Compound & Symmetry & System & Method & Remark & Result & measured \\
\hline
β-Ge3N4 & P63/m & started as P63/m & PET-OMat-S (machine-learned potential) & - & volume 12.7 Å³ per atom & - \\
ScTiC2 & No. 166 & ε_[0001] = -1%, uniaxial & RPBE & - & density of states within about 0.2 eV of the Fermi level 0.438 states/eV per atom; mean Fermi velocity 5.671 10⁵ m/s & - \\
Ti9Nb & No. 187 & - & GFN1-xTB (tight binding) & - & volume 17.2 Å³ per atom & - \\
Sr2RuSnO6 & No. 123 & 8 GPa & SCAN & not the ground state; doubtful & net magnetic moment 0.20 μB per atom & - \\
YSc6InN8 & No. 25 & - & PBE & doubtful: the gap is so narrow that the bands may be inverted & hole mass (harmonic mean over directions) 0.394 m_e & - \\
IrCo3 & No. 221 & - & PBEsol & - & density of states within about 0.2 eV of the Fermi level 1.431 states/eV per atom & - \\
wurtzite SnC & P63mc & -0.75% biaxial strain in the (0001) plane & PBEsol & - & hole mass (harmonic mean over directions) 0.248 m_e; energy relative to the unstrained cell 1.884 meV/atom; mean in-plane stress, positive in tension -2.551 GPa & - \\
CrSb2 & No. 43 & (010) biaxial strain, ε = +1.5% & PBE & - & net magnetic moment 0.00 μB per atom & unstrained CrSb2 (I4/mcm): saturation moment per atom = 0.4 μB (saturation moment) \\
NiAs-type NbS & P63/mmc & +3% biaxial strain in the (0001) plane & r2SCAN & - & density of states within about 0.2 eV of the Fermi level 0.655 states/eV per atom; mean Fermi velocity 5.341 10⁵ m/s; energy relative to the unstrained cell 22.68 meV/atom; mean in-plane stress, positive in tension 7.781 GPa & - \\
HfTaNbN3 & No. 156 & - & PBEsol & - & volume 10.8 Å³ per atom & - \\
BiCrO3 & No. 155 & - & PBE+U & - & mean electron effective mass 1.29 electron masses & - \\
LuGaAl2O6 & No. 146 & (10-10) biaxial strain, ε = +1.2% & PBE+D3 & doubtful & hole mass (harmonic mean over directions) 2.916 m_e & - \\
WSSe & No. 187 & - & PBE+D3(BJ) & without LO-TO splitting & highest zone-center phonon frequency 427 cm⁻¹ & WSSe (Janus 2H-type monolayer, P3m1): highest zone-centre phonon = 423 cm⁻¹ (monolayer, 10 K, Raman) \\
LiI & Fm-3m & at 3 GPa & PBEsol & - & mean electronic relative permittivity 4.674; long-wavelength refractive index (mean over directions) 2.162; birefringence (extraordinary less ordinary index) 0.000 & LiI (Fm-3m) at ambient pressure: electronic permittivity = 3.8; LiI (NaCl type, Fm-3m) at ambient pressure: refractive index = 1.955 (at 589 nm, 291 K) \\
Pt3CoGeSi3 & No. 6 & - & PBEsol & - & volume 14.3 Å³ per atom & - \\
In2SeS & - & 2D sheet, uniaxially strained in-plane by +1%, normal to a shortest lattice vector & PBEsol+D3 & - & electron affinity 4.35 eV & - \\